Calculated properties

## BaYCu2Ge2 (P-3m1)
SG4 results
density of states within about 0.4 eV of the Fermi energy: 0.409 states/eV per atom

## Sc4GaC2Sb (P-6m2)
DFT-LDA results
calculated energy gap: 0.00 eV

## Hf2MnRh (P4/mmm), copper atom occupying a manganese lattice site, 1 of 8 replaced
WC results
density of states within about 0.4 eV of the Fermi energy: 0.536 states/eV per atom

## Sn4GeSi3 (R3m), neutral Si vacancy (next to 4 Si), 32-atom cell, from the pure elements
DFT-LDA results
defect formation enthalpy ΔHf: 1.82 eV

## VMnFeAl (F-43m)
DFT (PBEsol) results
net spin moment: 0.24 Bohr magnetons per atom
measured: saturation moment per atom = 0.21 μB (quaternary Heusler with Fe/Mn disorder, 3 K, isothermal magnetization)

## Ba2Mg3Al (R-3m), neutral barium on the magnesium site, 24-atom supercell, referenced to the pure elements
HSE06 hybrid DFT results
remark: doubtful: it includes the strain energy of another functional's geometry
defect formation enthalpy ΔHf: 0.75 eV

## ZrTaTiWC4 (Cm)
r2SCAN meta-GGA results
ΔHf: -0.71 eV per atom

## (001) AgFeO2 surface (C2/c), film thickness 7.4 Å
r2SCAN meta-GGA results
remark: doubtful
work function φ: 4.21 eV

## Sn3PO4F3 (P1)
HSE12 results
calculated largest spacing between adjacent energy levels near the Fermi level: 5.240 eV
calculated ε(lowest unoccupied) − ε(highest occupied): 5.240 eV
measured: Sn3PO4F3 (R3): optical gap = 4.31 eV (at room temperature, by diffuse reflectance, on a powder)

## (100) Al5AsSb4 surface (Imm2), film thickness 8.6 Å
r2SCAN meta-GGA results
surface energy per unit area: 0.66 J m-2

## Zr3Ta4C7 (Cm), hafnium atom occupying a zirconium lattice site (site 2 of 3), 1 of 9 replaced
DFT-LDA results
remark: doubtful: it includes the strain energy of another functional's geometry
substitutional energy: -0.22 eV

## Ca2HfPbO6 (P21/c)
MACE-MPA-0 (machine-learned potential) results
bulk elastic modulus: 143 GPa